DFT results

According to r2SCAN meta-GGA, Cs2Ga2As2O7 (Imm2, no. 44) (remark: has imaginary modes; without LO-TO splitting) has a highest phonon wavenumber at q = 0 (without LO–TO splitting) of 835 cm^-1.

According to r²SCAN+U, MnTaO5 (Pnma, no. 62) (remark: has imaginary modes; without LO-TO splitting) has a highest phonon wavenumber at q = 0 (without LO–TO splitting) of 1055 cm^-1.

At the r²SCAN+U level, CrTaF6 (Fm-3m, no. 225) (remark: has imaginary modes; without LO-TO splitting) shows a highest phonon wavenumber at q = 0 (without LO–TO splitting) of 576 cm^-1.

According to r2SCAN meta-GGA, CaYbH2Cl2 (P4mm, no. 99) (remark: without LO-TO splitting) has a highest phonon wavenumber at q = 0 (without LO–TO splitting) of 1045 cm^-1.

According to r²SCAN+rVV10, C24H20BRb (I-42m, no. 121) (remark: without LO-TO splitting) has a highest phonon wavenumber at q = 0 (without LO–TO splitting) of 3168 cm^-1.

At the r2SCAN meta-GGA level, CaScF5 (C2/c, no. 15) (remark: without LO-TO splitting) shows a highest phonon wavenumber at q = 0 (without LO–TO splitting) of 590 cm^-1.

At the r2SCAN meta-GGA level, CuMgGe2O6 (C2/c, no. 15) (remark: has imaginary modes; without LO-TO splitting) shows a highest phonon wavenumber at q = 0 (without LO–TO splitting) of 832 cm^-1.

According to r2SCAN meta-GGA, Mg3MoN4 (Pmn21, no. 31) (remark: without LO-TO splitting) has a highest phonon wavenumber at q = 0 (without LO–TO splitting) of 881 cm^-1.

According to r²SCAN+rVV10, ordered W0.5Mo0.5S2 (Amm2, no. 38) (remark: without LO-TO splitting) has a highest phonon wavenumber at q = 0 (without LO–TO splitting) of 458 cm^-1.

According to r²SCAN+U, Zn2TiWO6 (R3, no. 146) (remark: has imaginary modes; without LO-TO splitting) has a highest phonon wavenumber at q = 0 (without LO–TO splitting) of 733 cm^-1.

At the r2SCAN meta-GGA level, Ho2SiO4S (Pbcm, no. 57) (remark: without LO-TO splitting) shows a highest phonon wavenumber at q = 0 (without LO–TO splitting) of 999 cm^-1.

According to r²SCAN+U, NiTe6O13 (R-3) (remark: without LO-TO splitting) has a highest phonon wavenumber at q = 0 (without LO–TO splitting) of 780 cm^-1.

At the r²SCAN+U level, Sn2VF6 (C2/c) (remark: has imaginary modes; without LO-TO splitting) shows a highest phonon wavenumber at q = 0 (without LO–TO splitting) of 431 cm^-1.

At the r2SCAN meta-GGA level, La2Rh2Ga (Cmce, no. 64) (remark: has imaginary modes; without LO-TO splitting) shows a highest phonon wavenumber at q = 0 (without LO–TO splitting) of 235 cm^-1.

According to r²SCAN+rVV10, LiBaLaTe3 (Cmcm, no. 63) (remark: has imaginary modes; without LO-TO splitting) has a highest phonon wavenumber at q = 0 (without LO–TO splitting) of 334 cm^-1.

According to r2SCAN meta-GGA, Lu2TiO5 (Cmcm, no. 63) (remark: has imaginary modes; without LO-TO splitting) has a highest phonon wavenumber at q = 0 (without LO–TO splitting) of 758 cm^-1.

According to r2SCAN meta-GGA, CaBe2Ge2-type SrPd2Sb2 (remark: without LO-TO splitting) has a highest phonon wavenumber at q = 0 (without LO–TO splitting) of 178 cm^-1.

According to r2SCAN meta-GGA, Ag4(SO4)Te (P213, no. 198) (remark: without LO-TO splitting) has a highest phonon wavenumber at q = 0 (without LO–TO splitting) of 1127 cm^-1.

According to r²SCAN+U, ErFe3(BO3)4 (R32, no. 155) (remark: without LO-TO splitting) has a highest phonon wavenumber at q = 0 (without LO–TO splitting) of 1290 cm^-1.

According to r²SCAN+rVV10, ordered MgTe0.5Se0.5 (Cm, no. 8) (remark: without LO-TO splitting) has a highest phonon wavenumber at q = 0 (without LO–TO splitting) of 302 cm^-1.

At the r2SCAN meta-GGA level, BaBi2Al2O7 (R32, no. 155) (remark: without LO-TO splitting) shows a highest phonon wavenumber at q = 0 (without LO–TO splitting) of 939 cm^-1.

According to r²SCAN+rVV10, Cs2Lu7CCl18 (R-3) (remark: has imaginary modes; without LO-TO splitting) has a highest phonon wavenumber at q = 0 (without LO–TO splitting) of 452 cm^-1.

Measurements on La3WO6Cl3 (P63/m) find a highest zone-centre phonon of 777 cm⁻¹ (Raman). At the r2SCAN meta-GGA level, La3WO6Cl3 (P63/m, no. 176) (remark: without LO-TO splitting) shows a highest phonon wavenumber at q = 0 (without LO–TO splitting) of 776 cm^-1.

In experiments on K2NiF6 (Fm-3m), the highest zone-centre phonon is 658 cm⁻¹ (nu3 Ni-F stretch). At the r²SCAN+U level, K2NiF6 (Fm-3m, no. 225) (remark: without LO-TO splitting) shows a highest phonon wavenumber at q = 0 (without LO–TO splitting) of 656 cm^-1.